{"formula": "palladium sulfate", "sg": "#15", "xc": "DSH", "calculated band gap [eV]": 5.47}
{"formula": "Si2CN4", "sg": "Aea2", "case": "-0.5% biaxial strain in the (001) plane", "xc": "HSE06", "calculated band gap [eV]": 5.81}
{"formula": "Pt3HgO6", "sg": "#65", "xc": "HLE17", "remark": "doubtful: the gap is so narrow that the bands may be inverted", "mean electron mass [electron masses]": 5.31}
{"formula": "TaSnS2Se2", "sg": "#156", "xc": "r2SCAN+rVV10", "energy of formation [eV per atom]": -0.61}
{"formula": "CsK2RbAu2P2", "sg": "Pm", "case": "+1% biaxial strain in the (001) plane", "xc": "r²SCAN", "volume [Å³ per atom]": 31.2}
{"formula": "NbVN2", "sg": "P-6", "xc": "PET-MAD-S 1.6 (machine-learned potential)", "bulk modulus [GPa]": 274}
{"formula": "NiAgIn4", "sg": "#123", "xc": "r²SCAN", "density of states within about 0.2 eV of the Fermi level [states/eV per atom]": 0.343}
{"formula": "K3Ta2SbO9", "sg": "#164", "xc": "r²SCAN", "energy of formation [eV per atom]": -2.54}
{"formula": "lead dioxide", "sg": "#12", "case": "+1% uniaxial strain along [010]", "xc": "HSE06", "volume [Å³ per atom]": 14.7, "measured": "unstrained PbO2 (P42/mnm): volume 13.88 Å³/atom (diffraction)"}
{"formula": "YTl2BiSeS3", "sg": "#6", "xc": "GGA-PBEsol", "hole mass (harmonic mean over directions) [m_e]": 0.352, "shear modulus (Hill average) [GPa]": 25.35, "Young's modulus (Hill average) [GPa]": 64.55, "highest zone-centre vibration of the computed cell [cm⁻¹]": 245.0, "energy of mixing from YTl2BiS4 and YTl2BiSe4 in the P2/m structure [meV/atom]": 6.962, "Poisson's ratio (Hill average)": 0.273}
{"formula": "TiRuAuPt", "sg": "#47", "case": "on the lattice of TiRuIrPt", "xc": "GGA-PBEsol", "electron-phonon coupling constant λ": 0.317, "electrons' mean free path at 300 K [nm]": 6.251}
{"formula": "NaSrCaInBr6", "sg": "R3", "xc": "LDA", "remark": "doubtful: it relaxed to a cell whose proportions differ from the given one's by over 8%", "energy of formation [eV per atom]": -2.15}
{"formula": "scandium bromide", "sg": "#148", "xc": "SCAN+rVV10", "volume [Å³ per atom]": 29.8}
{"formula": "C2INO", "sg": "#2", "xc": "r2SCAN+D3(BJ)", "lowest optical phonon at the zone centre (negative if imaginary) [cm⁻¹]": 32.02}
{"formula": "KVBr6", "sg": "#12", "xc": "r²SCAN", "mean distance from the K site to its 10 nearest neighbours [Å]": 3.615}
{"formula": "TiIrCuAl", "sg": "F-43m", "xc": "r2SCAN+rVV10", "energy of formation [eV per atom]": -0.71}